HISS run on intermetallic WPd12Sn3 (space group P4/mmm) finished: density of states within about 0.4 eV of the Fermi level = 0.381 states/eV per atom
mTASK run on PdTl2Br2Cl4 (space group I4/mmm), (101) surface, 11.3 Å film finished: ionization energy = 7.14 eV
HSE06 run on ordered BaMg2In0.5Ga1.5 (space group P-4m2), Zn replacing Mg (Zn_Mg) (site 2 of 3), 1 in every 16 substituted finished: density of states within about 0.4 eV of the Fermi level = 0.504 states/eV per atom
LDA run on NiCr2Te4 (space group I41/amd) finished: density of states within about 0.4 eV of the Fermi level = 0.592 states/eV per atom, spin polarisation near the Fermi level = 22.17 %, largest spin moment on one atom = 3.173 μB
r2SCAN run on intermetallic NbW (space group Cmmm), (010) facet, thickness t = 9.1 Å finished: mean distance to the nearest neighbour = 2.733 Å, distance between the film's outermost nuclei = 6.909 Å, shortest distance between two atoms = 2.667 Å
r2SCAN run on intermetallic MgZrSc5Sn (space group Amm2) finished: volume = 23.2 Å³/atom
PBEsol run on strontium gold nitride Sr6AuN (space group C2/m), neutral N vacancy (V_N), 32-atom simulation cell finished: density of states within about 0.4 eV of the Fermi level = 0.816 states/eV per atom
MACE-MPA-0 (machine-learned potential) run on intermetallic Co2Pt2NiAl (space group C2/m) finished: volume = 13.1 Å³/atom
PBEsol run on intermetallic TiWCo3Al3 (space group P-4m2), Cr replacing W (Cr_W), 1 in every 4 substituted finished: density of states within about 0.4 eV of the Fermi level = 1.038 states/eV per atom, spin polarisation near the Fermi level = 2.26 %, net spin moment of the cell = 4.961 μB, largest spin moment on one atom = 2.167 μB
HSE12s run on intermetallic SrZnIn2Sn (space group I4mm), (100) facet, thickness t = 7.1 Å (remark: doubtful: it includes the strain energy of another functional's geometry) finished: surface energy = 0.54 J/m2
HSE06 run on CsRbPtC2 (space group P3m1), neutral Cs-on-Rb antisite, 30-atom cell, from the pure elements (remark: doubtful: it includes the strain energy of another functional's geometry) finished: formation energy = -0.03 eV
LDA run on NaHCN2 (space group Pbcm), neutral N vacancy (V_N) (3-fold site), 40-atom supercell, referenced to the pure elements (remark: doubtful: it includes the strain energy of another functional's geometry) finished: formation energy = 3.76 eV
MACE-MPA-0 (machine-learned potential) run on intermetallic V9W (space group P2_1/m), (010) facet, thickness t = 6.3 Å finished: surface energy = 2.53 J/m2
GW (G0W0@HSE06) run on NaHS (space group Pmc2_1) finished: theoretical band gap = 5.98 eV
HISS run on orthorhombic perovskite YInO3, (001) facet, thickness t = 10.9 Å (remark: doubtful: it includes the strain energy of another functional's geometry) finished: surface energy = 1.52 J/m2
mBEEF run on Ti3NSe (space group Cmcm) (remark: doubtful: it includes the strain energy of another functional's geometry) finished: formation energy = -1.23 eV/atom
LDA run on Nb2WSiGe (space group Pmc2_1) finished: density of states within about 0.4 eV of the Fermi level = 0.598 states/eV per atom, energy of mixing from Nb2WSi2 and Nb2WGe2 in the P4/mbm structure = 1.113 meV/atom
PBEsol run on Sc3As2Se (space group C2/c) finished: density of states within about 0.4 eV of the Fermi level = 0.330 states/eV per atom
HSEsol run on magnesium telluride MgTe (space group R-3m), isolated sheet, 3-layer finished: theoretical smallest direct gap = 3.279 eV; vs experiment: bulk MgTe (F-43m): band gap = 3.6 eV
r2SCAN run on intermetallic ZrGaAl2 (space group P4/mmm), neutral Zr self-interstitial (Zr_i), 32-atom supercell, referenced to the pure elements (remark: doubtful) finished: formation energy = 2.29 eV
LDA run on Ca4Mg2Pd5AuAs8 (space group P-42m), large pair separation finished: density of states within about 0.4 eV of the Fermi level = 0.348 states/eV per atom
LDA run on cadmium mercury zinc telluride CdHgZnTe3 (space group P3m1), neutral Zn antisite on the Hg site (Zn_Hg) (site 1 of 2), 36-atom supercell, referenced to the pure elements (remark: doubtful: it includes the strain energy of another functional's geometry) finished: formation energy = -0.28 eV
SOGGA run on intermetallic Y5Ag (space group P4/mmm), (101) facet, thickness t = 13.6 Å finished: work function = 3.00 eV
r2SCAN run on hafnium titanium nitride Hf5TiN6 (space group R32), Zr replacing Hf (Zr_Hf) (site 1 of 2), 1 in every 20 substituted finished: lattice constant a = 5.393 Å, lattice constant c = 16.18 Å, mean distance from the doped site to its 6 nearest neighbours = 2.274 Å, change in volume per atom = 0.162 %
LDA run on thortveitite-type Sc2Ge2O7, (110) facet, thickness t = 5.1 Å finished: ionization energy = 7.42 eV
r2SCAN run on intermetallic ZrCu6Ga6 (space group C2/m) finished: lattice constant a = 9.929 Å, lattice constant b = 8.287 Å, lattice constant c = 5.128 Å
HSE06 run on Cs2TlSb (space group Imm2), (100) surface, 13.8 Å film finished: electron affinity = 1.41 eV
MACE-MPA-0 (machine-learned potential) run on intermetallic ZrNi3Zn2 (space group P-3m1) finished: elastic constant C44 = 21.12 GPa, Poisson's ratio (Hill average) = 0.422, longitudinal speed of sound in a polycrystal = 4.514 km/s, transverse speed of sound in a polycrystal = 1.661 km/s, elastic Debye temperature = 235.1 K
PET-OMAD-S (machine-learned potential) run on intermetallic TaTiMoPt (space group I4/mmm) finished: shear modulus (Hill average) = 74.32 GPa, Young's modulus (Hill average) = 199.2 GPa, highest zone-centre vibration of the computed cell = 285.8 cm⁻¹, energy of mixing from Ti2MoPt and Ta2MoPt in the P4/mmm structure = -15.47 meV/atom, Poisson's ratio (Hill average) = 0.340, longitudinal speed of sound in a polycrystal = 4.752 km/s
LC-ωPBE run on W3S5Te (space group Cm) finished: theoretical band gap = 5.49 eV
r2SCAN run on intermetallic Mg3Pt12Bi (space group P4/mmm), neutral Mg vacancy (V_Mg) (site 2 of 2), 32-atom simulation cell finished: density of states within about 0.4 eV of the Fermi level = 0.686 states/eV per atom
LDA run on ordered Mg0.375Cd0.25Zn0.375O (space group Cm), neutral Mg vacancy (V_Mg) (site 1 of 3), 32-atom simulation cell finished: net spin moment of the cell = 0.000 μB, largest spin moment on one atom = 0.000 μB